Relaxed structures from a DFT study of Sr on B's site in BN (F-43m)

They can include metastable forms and reference structures, such as a clean host or a free molecule. Learned potentials proposed many of the starting structures, and made any amorphous part.

A periodic cell (B63N64Sr, charge +3, net moment 2 μB), relaxed in HSE06 with forces of up to 0.32 eV/Å left:
128
Lattice="-7.2194 0 7.2194 0 7.2194 7.2194 -7.2194 7.2194 0" pbc="T T T"
B -1.882 1.879 0.004
B -3.61 3.609 0.019
B -5.341 5.338 0.006
Sr -7.216 7.224 0.024
B -3.621 1.813 1.815
B -5.405 3.598 1.815
B -1.815 3.618 1.815
B -3.6 5.404 1.815
N -2.708 2.706 2.706
N -4.512 4.51 2.706
N -6.325 6.324 2.694
N -8.114 8.112 2.693
B -3.611 0.015 3.61
B -5.406 1.812 3.601
B -1.813 1.812 3.615
B -7.203 3.608 3.61
B -3.611 3.608 3.61
B -0.018 3.61 3.61
B -9.03 5.408 3.637
B -5.407 5.405 3.615
B -1.815 5.404 3.601
B -7.22 7.218 3.624
B -3.609 7.201 3.61
B -5.408 9.03 3.639
N -4.512 2.707 4.51
N -6.314 4.513 4.507
N -2.709 4.509 4.509
N -8.123 6.315 4.511
N -4.514 6.312 4.507
N -9.925 8.124 4.507
N -6.316 8.122 4.511
N -8.126 9.924 4.507
B -5.343 0.001 5.343
B -7.218 1.877 5.342
B -0.006 5.34 5.345
B -1.88 7.214 5.343
B -3.599 1.813 5.402
B -9.029 3.637 5.41
B -5.406 3.619 5.402
B -1.815 3.597 5.402
B -10.803 5.41 5.411
B -7.215 5.418 5.417
B -3.622 5.404 5.402
B -9.02 7.223 5.417
B -5.419 7.214 5.417
B -7.224 9.019 5.417
B -3.638 9.028 5.411
B -5.411 10.801 5.411
N -6.32 2.705 6.322
N -8.122 4.514 6.315
N -4.513 4.511 6.31
N -9.925 6.317 6.315
N -6.317 6.316 6.314
N -2.708 6.318 6.32
N -11.733 8.118 6.321
N -8.122 8.121 6.314
N -4.515 8.12 6.315
N -9.927 9.925 6.31
N -6.318 9.923 6.315
N -8.121 11.729 6.32
B -7.218 3.627 7.22
B -3.61 3.609 7.2
B -1.884 5.334 7.217
B -9.02 5.418 7.223
B -5.419 5.417 7.214
B -10.811 7.22 7.22
B -7.22 7.218 7.218
B -3.629 7.217 7.22
B -9.021 9.019 7.214
B -5.42 9.019 7.223
B -12.554 9.103 7.22
B -7.222 10.809 7.22
N -8.116 2.704 8.114
N -9.927 4.511 8.124
N -6.316 4.514 8.12
N -11.734 6.322 8.115
N -8.122 6.316 8.12
N -4.516 6.314 8.12
N -9.924 8.122 8.12
N -6.318 8.12 8.119
N -2.706 8.114 8.114
N -8.124 9.922 8.12
N -4.513 9.925 8.124
N -11.69 9.968 8.13
N -9.968 11.69 8.129
N -6.323 11.731 8.115
N -13.242 8.413 8.402
N -8.411 13.244 8.393
B -5.407 3.639 9.029
B -7.223 5.418 9.02
B -3.639 5.407 9.029
B -9.02 7.215 9.019
B -5.42 7.222 9.019
B -10.799 9.031 9.029
B -7.217 9.018 9.019
B -9.032 10.799 9.029
B -7.218 1.882 9.097
B -12.555 7.219 9.098
B -1.883 7.216 9.096
B -7.22 12.554 9.095
N -8.126 4.512 9.925
N -9.926 6.312 9.925
N -6.318 6.316 9.923
N -8.122 8.12 9.923
N -4.514 8.124 9.925
N -9.924 9.924 9.928
N -6.314 9.924 9.925
N -11.734 11.734 9.929
N -11.691 8.133 9.964
N -13.525 9.966 9.964
N -8.132 11.691 9.962
N -9.966 13.526 9.962
B -5.412 5.411 10.806
B -7.22 7.218 10.811
B -9.028 9.027 10.804
B -10.829 10.829 10.829
N -8.118 6.321 11.734
N -9.964 8.13 11.695
N -6.323 8.115 11.734
N -11.731 9.927 11.732
N -8.131 9.963 11.694
N -13.528 11.695 11.696
N -9.927 11.731 11.731
N -11.696 13.528 11.695
N -8.405 8.398 13.253
N -13.264 13.256 13.26
N -9.964 9.963 13.526
N -11.696 11.694 13.527

A periodic cell (B63N64Sr, charge +1), relaxed in HSE06 with forces of up to 0.25 eV/Å left:
128
Lattice="-7.2194 0 7.2194 0 7.2194 7.2194 -7.2194 7.2194 0" pbc="T T T"
B -1.81 3.605 1.802
B -3.612 5.407 1.802
N -2.71 2.697 2.695
N -4.521 4.508 2.695
N -6.323 6.338 2.683
N -8.098 8.113 2.684
B -1.811 1.802 3.603
B -3.617 3.601 3.6
B -0.009 3.624 3.623
B -9.028 5.41 3.624
B -5.416 5.406 3.602
B -1.815 5.402 3.597
B -7.216 7.221 3.612
B -3.597 7.207 3.621
B -5.394 9.044 3.653
N -4.52 2.698 4.505
N -6.319 4.509 4.505
N -2.719 4.499 4.497
N -8.12 6.318 4.508
N -4.522 6.309 4.5
N -9.927 8.119 4.505
N -6.314 8.124 4.51
N -8.128 9.916 4.501
B -3.612 1.801 5.405
B -9.026 3.621 5.413
B -5.417 3.604 5.404
B -1.816 3.594 5.4
B -10.819 5.413 5.413
B -7.218 5.414 5.414
B -3.627 5.4 5.399
B -9.024 7.22 5.414
B -5.418 7.214 5.413
B -1.864 7.213 5.356
B -7.224 9.021 5.413
B -3.62 9.023 5.41
B -5.416 10.822 5.412
B -7.218 12.581 5.363
N -6.32 2.693 6.332
N -8.12 4.511 6.316
N -4.522 4.503 6.306
N -9.926 6.318 6.316
N -6.319 6.314 6.312
N -2.733 6.3 6.298
N -11.74 8.119 6.331
N -8.123 8.119 6.312
N -4.517 8.117 6.31
N -9.933 9.917 6.306
N -6.321 9.921 6.31
N -8.137 11.707 6.3
B -7.215 3.615 7.221
B -3.599 3.619 7.201
B -1.874 5.345 7.199
B -9.023 5.415 7.22
B -5.418 5.413 7.214
B -10.822 7.223 7.221
B -7.221 7.217 7.217
B -3.623 7.205 7.206
B -9.024 9.02 7.214
B -5.42 9.019 7.216
B -12.527 9.125 7.244
B -7.232 10.817 7.207
B -3.613 10.828 7.22
Sr -14.322 7.373 7.436
N -8.1 2.693 8.113
N -9.928 4.508 8.117
N -6.314 4.514 8.123
N -11.741 6.335 8.116
N -8.123 6.314 8.118
N -4.518 6.311 8.117
N -9.923 8.124 8.123
N -6.321 8.117 8.116
N -2.714 8.105 8.105
N -8.127 9.921 8.117
N -4.517 9.921 8.116
N -11.663 9.994 8.148
N -9.968 11.689 8.123
N -6.333 11.725 8.105
N -8.379 13.279 8.262
N -13.156 8.488 8.46
B -5.395 3.655 9.046
B -7.224 5.414 9.023
B -3.625 5.409 9.027
B -9.024 7.214 9.022
B -5.421 7.215 9.02
B -1.873 7.174 9.045
B -10.782 9.043 9.046
B -7.223 9.018 9.02
B -3.619 9.018 9.019
B -9.029 10.813 9.026
B -5.42 10.82 9.018
B -7.261 12.568 9.041
B -12.521 7.258 9.12
B -14.392 9.134 9.124
N -8.128 4.505 9.916
N -9.932 6.309 9.917
N -6.321 6.312 9.922
N -8.126 8.118 9.921
N -4.518 8.117 9.92
N -9.912 9.933 9.936
N -6.321 9.92 9.92
N -11.725 11.745 9.937
N -11.663 8.144 9.991
N -13.514 9.994 9.991
N -8.128 11.703 9.953
N -9.956 13.53 9.954
B -5.417 5.412 10.824
B -7.231 7.207 10.821
B -3.615 7.219 10.829
B -9.027 9.022 10.822
B -5.421 9.017 10.823
B -10.822 10.836 10.838
B -7.218 10.824 10.828
N -8.136 6.303 11.71
N -9.963 8.117 11.694
N -6.332 8.107 11.726
N -11.724 9.934 11.743
N -8.125 9.953 11.705
N -13.542 11.698 11.698
N -9.923 11.735 11.735
N -11.705 13.534 11.706
B -7.263 9.037 12.582
B -12.621 14.393 12.588
N -8.353 8.262 13.31
N -13.397 13.321 13.324
N -9.955 9.955 13.531
N -11.704 11.705 13.532
B -9.08 9.042 14.394
B -12.618 12.586 14.394

A periodic cell (B63N64Sr, charge +1), relaxed in HSE06 with forces of up to 0.32 eV/Å left:
128
Lattice="-7.2194 0 7.2194 0 7.2194 7.2194 -7.2194 7.2194 0" pbc="T T T"
Sr -7.216 7.221 0.252
N -2.704 2.704 2.697
N -4.514 4.514 2.697
N -6.328 6.328 2.688
N -8.109 8.109 2.688
B -1.812 1.811 3.61
B -3.609 3.61 3.601
B -0.005 3.622 3.616
B -9.037 5.402 3.638
B -5.408 5.406 3.61
B -7.22 7.217 3.617
B -3.597 7.214 3.616
B -5.402 9.036 3.642
N -4.511 2.708 4.502
N -6.315 4.513 4.504
N -2.708 4.511 4.502
N -8.123 6.315 4.508
N -4.515 6.314 4.503
N -9.925 8.124 4.504
N -6.317 8.121 4.508
N -8.124 9.923 4.503
B -3.608 1.807 5.403
B -5.413 3.61 5.403
B -1.809 3.605 5.401
B -7.217 5.413 5.415
B -3.615 5.41 5.401
B -9.025 7.221 5.415
B -5.415 7.216 5.414
B -7.222 9.024 5.414
B -3.619 9.025 5.409
B -5.414 10.822 5.41
N -6.314 2.708 6.319
N -8.12 4.512 6.312
N -4.515 4.512 6.305
N -9.926 6.318 6.312
N -6.318 6.317 6.311
N -2.713 6.31 6.313
N -11.727 8.124 6.318
N -8.121 8.121 6.311
N -4.514 8.117 6.313
N -9.926 9.924 6.306
N -6.321 9.925 6.313
N -8.127 11.726 6.314
B -5.325 1.893 7.205
B -7.213 3.617 7.216
B -3.61 3.609 7.197
B -1.893 5.326 7.2
B -9.023 5.415 7.219
B -5.418 5.415 7.213
B -10.821 7.224 7.216
B -7.22 7.218 7.218
B -3.619 7.21 7.213
B -9.022 9.021 7.213
B -5.416 9.022 7.217
B -7.228 10.821 7.214
N -8.106 2.702 8.111
N -9.927 4.51 8.115
N -6.313 4.516 8.12
N -11.735 6.331 8.112
N -8.121 6.317 8.115
N -4.518 6.312 8.118
N -9.921 8.125 8.119
N -6.318 8.121 8.115
N -2.706 8.105 8.11
N -8.126 9.921 8.118
N -4.513 9.926 8.115
N -11.679 9.978 8.133
N -9.978 11.68 8.13
N -6.333 11.734 8.11
N -13.198 8.455 8.396
N -8.461 13.197 8.393
B -9.027 3.614 9.018
B -5.403 3.644 9.035
B -10.823 5.411 9.019
B -7.222 5.418 9.022
B -3.643 5.404 9.033
B -9.021 7.216 9.022
B -5.42 7.221 9.022
B -10.793 9.035 9.035
B -7.218 9.019 9.022
B -3.615 9.027 9.019
B -9.034 10.795 9.032
B -5.412 10.824 9.019
B -7.197 1.906 9.095
B -12.531 7.239 9.096
B -1.906 7.199 9.093
B -7.239 12.534 9.092
N -8.124 4.509 9.918
N -9.929 6.314 9.918
N -6.317 6.315 9.918
N -8.123 8.121 9.918
N -4.512 8.124 9.918
N -9.922 9.925 9.931
N -6.315 9.927 9.918
N -11.734 11.735 9.931
N -11.684 8.135 9.971
N -13.523 9.973 9.97
N -8.133 11.684 9.968
N -9.975 13.524 9.969
B -9.023 5.415 10.819
B -5.416 5.414 10.823
B -7.222 7.216 10.823
B -3.625 7.225 10.837
B -9.025 9.022 10.821
B -5.417 9.022 10.823
B -10.83 10.828 10.835
B -7.214 10.813 10.837
N -8.123 6.315 11.715
N -9.962 8.12 11.693
N -6.321 8.118 11.716
N -11.731 9.929 11.736
N -8.12 9.957 11.695
N -13.54 11.697 11.695
N -9.929 11.73 11.733
N -11.7 13.539 11.695
B -9.053 7.253 12.58
B -7.257 9.046 12.584
B -9.027 10.835 12.628
B -14.404 12.608 12.583
B -10.824 12.631 12.629
B -12.61 14.402 12.585
N -8.314 8.305 13.312
N -13.352 13.35 13.318
N -9.959 9.956 13.531
N -11.702 11.699 13.533
B -9.062 9.059 14.37
B -10.829 10.828 14.429
B -12.599 12.597 14.371

A periodic cell (B63N64Sr, charge +2, net moment 1 μB), relaxed in HSE06 with forces of up to 0.20 eV/Å left:
128
Lattice="-7.2194 0 7.2194 0 7.2194 7.2194 -7.2194 7.2194 0" pbc="T T T"
B -3.61 3.609 0.008
Sr -7.225 7.216 0.173
B -3.617 1.809 1.807
B -5.41 3.602 1.807
B -1.81 3.616 1.807
B -3.603 5.409 1.807
N -2.706 2.705 2.699
N -4.514 4.513 2.699
N -6.329 6.328 2.686
N -8.111 8.109 2.687
B -3.618 0.01 3.614
B -1.812 1.811 3.611
B -7.209 3.601 3.614
B -3.61 3.609 3.605
B -0.011 3.617 3.614
B -9.035 5.404 3.641
B -5.408 5.407 3.61
B -1.808 5.41 3.601
B -7.22 7.218 3.618
B -3.602 7.207 3.613
B -5.405 9.032 3.639
N -4.511 2.708 4.504
N -6.314 4.514 4.504
N -2.708 4.51 4.504
N -8.123 6.316 4.509
N -4.515 6.313 4.504
N -9.924 8.124 4.504
N -6.317 8.121 4.509
N -8.125 9.924 4.504
B -3.602 1.811 5.401
B -9.025 3.624 5.409
B -5.409 3.616 5.401
B -1.811 3.602 5.402
B -10.814 5.413 5.409
B -7.216 5.416 5.415
B -3.617 5.407 5.401
B -9.023 7.222 5.415
B -5.417 7.214 5.415
B -7.224 9.021 5.415
B -3.626 9.024 5.409
B -5.414 10.813 5.409
N -6.314 2.708 6.316
N -8.12 4.513 6.313
N -4.513 4.512 6.306
N -9.925 6.318 6.313
N -6.317 6.316 6.312
N -2.709 6.313 6.316
N -11.729 8.124 6.316
N -8.122 8.121 6.312
N -4.514 8.119 6.313
N -9.926 9.926 6.306
N -6.319 9.924 6.313
N -8.125 11.73 6.317
B -5.328 1.89 7.21
B -7.214 3.622 7.215
B -3.61 3.608 7.198
B -1.894 5.326 7.21
B -9.021 5.417 7.22
B -5.418 5.416 7.213
B -10.816 7.225 7.215
B -7.22 7.218 7.217
B -3.624 7.212 7.215
B -9.022 9.021 7.213
B -5.418 9.02 7.22
B -7.226 10.815 7.215
N -8.109 2.702 8.112
N -9.927 4.511 8.119
N -6.315 4.515 8.119
N -11.735 6.33 8.112
N -8.121 6.316 8.117
N -4.517 6.313 8.119
N -9.923 8.124 8.119
N -6.318 8.12 8.117
N -2.704 8.107 8.112
N -8.125 9.922 8.119
N -4.512 9.926 8.119
N -11.682 9.975 8.133
N -9.977 11.68 8.135
N -6.331 11.735 8.112
N -13.213 8.442 8.39
N -8.453 13.206 8.398
B -5.405 3.642 9.032
B -7.222 5.418 9.021
B -3.645 5.404 9.033
B -9.02 7.216 9.021
B -5.419 7.221 9.021
B -10.796 9.033 9.032
B -7.217 9.019 9.021
B -9.035 10.794 9.033
B -7.203 1.895 9.093
B -12.542 7.234 9.094
B -1.901 7.203 9.097
B -7.236 12.538 9.096
N -8.125 4.511 9.921
N -9.927 6.313 9.921
N -6.317 6.316 9.921
N -8.122 8.121 9.921
N -4.512 8.124 9.921
N -9.925 9.922 9.932
N -6.314 9.926 9.921
N -11.736 11.733 9.932
N -11.688 8.133 9.967
N -13.525 9.969 9.966
N -8.134 11.685 9.967
N -9.973 13.523 9.968
B -5.414 5.413 10.816
B -7.22 7.219 10.818
B -9.025 9.024 10.816
B -5.411 9.027 10.82
B -10.83 10.828 10.834
N -8.119 6.319 11.724
N -9.962 8.123 11.696
N -6.32 8.118 11.723
N -11.731 9.926 11.734
N -8.123 9.96 11.696
N -13.535 11.697 11.696
N -9.928 11.729 11.734
N -11.697 13.535 11.695
B -9.072 7.233 12.573
B -7.234 9.071 12.573
B -14.424 12.588 12.575
B -12.586 14.423 12.573
N -8.341 8.338 13.29
N -13.319 13.321 13.293
N -9.958 9.956 13.526
N -11.702 11.7 13.526
B -9.073 9.071 14.409
B -12.586 12.586 14.409

A periodic cell (B63N64Sr, charge +3, net moment 2 μB), relaxed in DD-RSH-CAM with forces of up to 0.29 eV/Å left:
128
Lattice="-7.2194 0 7.2194 0 7.2194 7.2194 -7.2194 7.2194 0" pbc="T T T"
Sr -0.005 0.006 0.011
B -1.883 1.881 0.002
B -3.61 3.609 0.017
B -5.338 5.335 0.003
B -3.621 1.814 1.815
B -5.405 3.598 1.815
B -1.816 3.619 1.815
B -3.6 5.403 1.815
B -0.003 1.884 1.883
B -5.335 7.216 1.883
N -2.709 2.707 2.705
N -4.511 4.51 2.705
N -6.323 6.321 2.7
N -8.117 8.115 2.7
B -3.611 0.015 3.611
B -5.406 1.813 3.599
B -1.818 1.816 3.621
B -7.204 3.608 3.611
B -3.611 3.608 3.611
B -0.017 3.61 3.611
B -9.029 5.409 3.637
B -5.403 5.401 3.621
B -1.815 5.404 3.598
B -7.22 7.218 3.624
B -3.609 7.202 3.611
B -5.41 9.028 3.638
N -4.513 2.706 4.509
N -6.314 4.511 4.512
N -2.708 4.511 4.509
N -8.122 6.316 4.511
N -4.512 6.312 4.511
N -9.928 8.124 4.512
N -6.318 8.12 4.511
N -8.126 9.926 4.511
B -0.004 5.336 5.336
B -1.882 7.215 5.335
B -3.602 1.814 5.407
B -9.03 3.636 5.409
B -5.405 3.617 5.407
B -1.816 3.599 5.406
B -10.802 5.408 5.409
B -7.216 5.418 5.419
B -3.619 5.402 5.406
B -9.02 7.222 5.419
B -5.42 7.215 5.419
B -7.223 9.019 5.419
B -3.637 9.029 5.409
B -5.41 10.8 5.41
N -6.324 2.7 6.321
N -8.123 4.512 6.315
N -4.514 4.512 6.313
N -9.926 6.316 6.315
N -6.317 6.316 6.315
N -2.703 6.322 6.32
N -11.738 8.114 6.321
N -8.123 8.121 6.315
N -4.514 8.121 6.314
N -9.927 9.924 6.313
N -6.317 9.924 6.314
N -8.116 11.735 6.32
B -5.337 1.882 7.219
B -7.22 3.626 7.219
B -3.61 3.609 7.206
B -1.883 5.335 7.216
B -9.019 5.419 7.222
B -5.42 5.418 7.217
B -10.812 7.219 7.219
B -7.22 7.218 7.219
B -3.628 7.218 7.218
B -9.02 9.018 7.218
B -5.42 9.018 7.222
B -7.22 10.81 7.219
N -8.117 2.702 8.114
N -9.926 4.512 8.122
N -6.317 4.511 8.12
N -11.737 6.322 8.114
N -8.122 6.316 8.12
N -4.513 6.316 8.12
N -9.927 8.121 8.121
N -6.318 8.121 8.12
N -2.704 8.115 8.114
N -8.122 9.925 8.12
N -4.513 9.925 8.122
N -11.695 9.963 8.128
N -9.963 11.694 8.127
N -6.323 11.734 8.114
N -13.249 8.408 8.403
N -8.406 13.25 8.395
B -5.409 3.636 9.03
B -7.223 5.419 9.02
B -3.636 5.409 9.03
B -9.02 7.216 9.02
B -5.42 7.221 9.02
B -10.802 9.029 9.03
B -7.217 9.018 9.02
B -9.03 10.802 9.03
B -1.886 7.221 9.101
B -7.217 12.553 9.1
N -8.125 4.511 9.923
N -9.927 6.313 9.923
N -6.317 6.315 9.924
N -8.123 8.122 9.924
N -4.513 8.124 9.924
N -9.928 9.927 9.923
N -6.314 9.925 9.924
N -11.73 11.73 9.923
N -11.694 8.129 9.964
N -13.528 9.964 9.964
N -8.129 11.694 9.962
N -9.964 13.528 9.963
B -5.407 5.407 10.8
B -7.22 7.218 10.81
B -9.032 9.031 10.8
B -10.829 10.828 10.831
N -8.118 6.321 11.732
N -9.963 8.13 11.693
N -6.323 8.115 11.733
N -11.733 9.924 11.731
N -8.131 9.962 11.693
N -13.527 11.695 11.693
N -9.925 11.732 11.73
N -11.696 13.526 11.693
B -5.338 7.22 12.554
B -7.218 9.099 12.555
N -8.399 8.394 13.258
N -13.263 13.257 13.258
N -9.964 9.963 13.527
N -11.695 11.694 13.526

A periodic cell (B63N64Sr, charge +2, net moment 1 μB), relaxed in DD-RSH-CAM with forces of up to 0.25 eV/Å left:
128
Lattice="-7.2194 0 7.2194 0 7.2194 7.2194 -7.2194 7.2194 0" pbc="T T T"
B -3.608 3.612 0.017
B -3.615 1.815 1.818
B -5.404 3.603 1.818
B -1.806 3.616 1.812
B -3.603 5.413 1.812
B -7.218 5.341 1.889
B -9.097 7.22 1.89
N -2.705 2.708 2.707
N -4.511 4.515 2.707
N -6.324 6.324 2.701
N -8.114 8.113 2.702
B -3.607 0.014 3.613
B -5.403 1.816 3.607
B -1.806 1.808 3.614
B -7.205 3.613 3.612
B -3.608 3.611 3.61
B -0.006 3.602 3.605
B -9.031 5.408 3.641
B -5.41 5.413 3.615
B -1.813 5.405 3.599
B -7.22 7.218 3.619
B -3.617 7.213 3.604
B -5.41 9.028 3.622
N -4.509 2.71 4.511
N -6.314 4.513 4.511
N -2.706 4.513 4.512
N -8.123 6.315 4.514
N -4.513 6.315 4.511
N -9.925 8.125 4.511
N -6.316 8.122 4.511
N -8.123 9.925 4.511
B -7.213 1.89 5.346
B -12.548 7.225 5.347
B -3.604 1.81 5.412
B -9.029 3.637 5.41
B -5.409 3.616 5.413
B -1.814 3.597 5.406
B -10.801 5.41 5.411
B -7.216 5.418 5.418
B -3.623 5.405 5.407
B -9.02 7.222 5.418
B -5.42 7.217 5.415
B -7.221 9.018 5.415
B -3.637 9.032 5.408
B -5.407 10.8 5.408
N -6.322 2.711 6.319
N -8.123 4.516 6.314
N -4.513 4.513 6.313
N -9.922 6.316 6.315
N -6.317 6.318 6.316
N -2.704 6.323 6.323
N -11.728 8.116 6.319
N -8.12 8.121 6.316
N -4.513 8.123 6.316
N -9.925 9.925 6.312
N -6.316 9.925 6.317
N -8.115 11.734 6.323
B -9.091 1.888 7.226
B -7.219 3.622 7.218
B -3.615 3.603 7.213
B -12.55 5.347 7.227
B -9.02 5.418 7.223
B -5.419 5.416 7.217
B -10.817 7.219 7.219
B -7.22 7.219 7.22
B -3.625 7.22 7.221
Sr -0.076 7.153 7.177
B -9.023 9.019 7.217
B -5.416 9.021 7.223
B -7.218 10.814 7.222
B -9.108 12.549 7.232
B -12.582 9.076 7.265
N -8.116 2.71 8.114
N -9.925 4.513 8.124
N -6.316 4.514 8.121
N -11.729 6.322 8.115
N -8.121 6.317 8.12
N -4.514 6.317 8.122
N -9.924 8.122 8.121
N -6.316 8.123 8.121
N -2.703 8.117 8.116
N -8.121 9.924 8.122
N -4.511 9.927 8.126
N -11.69 9.968 8.122
N -9.969 11.689 8.132
N -6.321 11.736 8.117
N -13.315 8.341 8.321
N -8.42 13.237 8.422
B -5.41 3.621 9.028
B -7.221 5.416 9.02
B -3.639 5.405 9.034
B -9.022 7.217 9.02
B -5.417 7.223 9.022
B -10.818 9.029 9.028
B -7.215 9.021 9.023
B -9.033 10.799 9.033
B -12.584 7.27 9.068
B -14.388 9.073 9.067
N -8.122 4.513 9.926
N -9.924 6.315 9.926
N -6.316 6.318 9.924
N -8.121 8.123 9.925
N -4.512 8.126 9.927
N -9.927 9.923 9.926
N -6.312 9.926 9.927
N -11.734 11.73 9.926
N -11.693 8.124 9.963
N -13.535 9.964 9.962
N -8.132 11.691 9.965
N -9.966 13.527 9.965
B -5.407 5.408 10.804
B -7.217 7.221 10.816
B -9.031 9.031 10.804
B -10.83 10.827 10.828
N -8.114 6.324 11.736
N -9.964 8.13 11.693
N -6.321 8.117 11.737
N -11.732 9.926 11.73
N -8.128 9.966 11.691
N -13.527 11.694 11.694
N -9.927 11.731 11.733
N -11.692 13.529 11.692
B -9.104 7.228 12.556
B -14.43 12.553 12.557
N -8.403 8.42 13.252
N -13.239 13.254 13.254
N -9.965 9.966 13.53
N -11.693 11.693 13.528

A periodic cell (B63N64Sr, charge +1), relaxed in DD-RSH-CAM with forces of up to 0.37 eV/Å left:
128
Lattice="-7.2194 0 7.2194 0 7.2194 7.2194 -7.2194 7.2194 0" pbc="T T T"
B -3.617 3.621 0.005
B -3.617 1.812 1.812
B -5.409 3.608 1.807
N -2.702 2.703 2.702
N -4.51 4.511 2.701
N -6.324 6.319 2.696
N -8.111 8.104 2.697
B -5.407 1.807 3.606
B -7.205 3.608 3.609
B -3.606 3.61 3.607
B -9.034 5.403 3.643
B -5.408 5.41 3.607
B -10.837 7.221 3.622
B -7.216 7.212 3.614
B -3.611 7.212 3.603
B -9.022 9.025 3.613
N -4.507 2.706 4.507
N -6.311 4.511 4.507
N -2.703 4.51 4.508
N -8.121 6.313 4.513
N -4.512 6.312 4.508
N -9.922 8.122 4.509
N -6.314 8.12 4.509
N -8.12 9.922 4.51
B -7.207 1.877 5.335
B -9.031 3.637 5.407
B -5.406 3.61 5.409
B -10.82 5.414 5.414
B -7.214 5.414 5.415
B -3.616 5.404 5.403
B -9.021 7.219 5.418
B -5.417 7.214 5.412
B -10.823 9.022 5.415
B -7.219 9.02 5.415
B -3.637 9.033 5.404
B -9.023 10.822 5.409
B -5.411 10.821 5.412
N -6.317 2.705 6.314
N -8.12 4.513 6.311
N -4.51 4.511 6.309
N -9.921 6.317 6.315
N -6.314 6.315 6.313
N -2.702 6.319 6.321
N -11.72 8.119 6.317
N -8.119 8.12 6.315
N -4.512 8.121 6.313
N -9.921 9.924 6.311
N -6.316 9.924 6.316
N -8.116 11.728 6.325
B -9.098 1.893 7.206
B -7.213 3.615 7.213
B -3.61 3.603 7.213
B -9.021 5.417 7.22
B -5.416 5.411 7.216
B -10.822 7.221 7.219
B -7.218 7.216 7.218
B -3.622 7.215 7.217
B -9.023 9.019 7.217
B -5.418 9.022 7.221
B -7.219 10.818 7.222
B -9.1 12.538 7.227
Sr -0.152 7.246 7.289
B -12.563 9.07 7.259
N -8.111 2.702 8.106
N -9.923 4.511 8.12
N -6.313 4.511 8.118
N -11.723 6.323 8.114
N -8.119 6.317 8.118
N -4.513 6.314 8.12
N -9.921 8.123 8.121
N -6.316 8.12 8.119
N -2.701 8.11 8.111
N -8.122 9.92 8.122
N -4.512 9.925 8.121
N -11.68 9.972 8.118
N -9.969 11.684 8.13
N -6.324 11.731 8.116
N -13.274 8.357 8.336
N -8.435 13.199 8.43
B -9.023 3.615 9.026
B -10.825 5.417 9.021
B -7.218 5.414 9.021
B -3.641 5.4 9.036
B -9.022 7.216 9.02
B -5.418 7.219 9.024
B -10.815 9.029 9.028
B -7.216 9.021 9.022
B -12.623 10.839 9.029
B -9.034 10.794 9.034
B -12.566 7.268 9.061
B -14.365 9.079 9.072
B -7.216 12.546 9.101
B -9.108 14.419 9.116
N -8.12 4.511 9.922
N -9.922 6.314 9.922
N -6.316 6.317 9.923
N -8.122 8.124 9.921
N -4.511 8.123 9.923
N -9.928 9.921 9.926
N -6.312 9.925 9.923
N -11.735 11.729 9.93
N -11.685 8.121 9.968
N -13.533 9.968 9.968
N -8.132 11.685 9.968
N -9.973 13.525 9.972
B -9.024 5.41 10.821
B -7.217 7.222 10.82
B -12.624 9.028 10.841
B -9.031 9.03 10.801
B -14.434 10.833 10.834
B -10.831 10.827 10.831
B -12.629 12.63 10.824
N -8.115 6.324 11.726
N -9.964 8.129 11.69
N -6.318 8.12 11.726
N -11.734 9.927 11.731
N -8.128 9.966 11.688
N -13.537 11.699 11.7
N -9.93 11.731 11.734
N -11.694 13.538 11.696
B -9.091 7.222 12.545
B -14.38 12.598 12.594
B -12.585 14.397 12.601
N -8.401 8.415 13.221
N -13.326 13.346 13.331
N -9.967 9.967 13.526
N -11.698 11.698 13.537
B -12.587 12.607 14.393
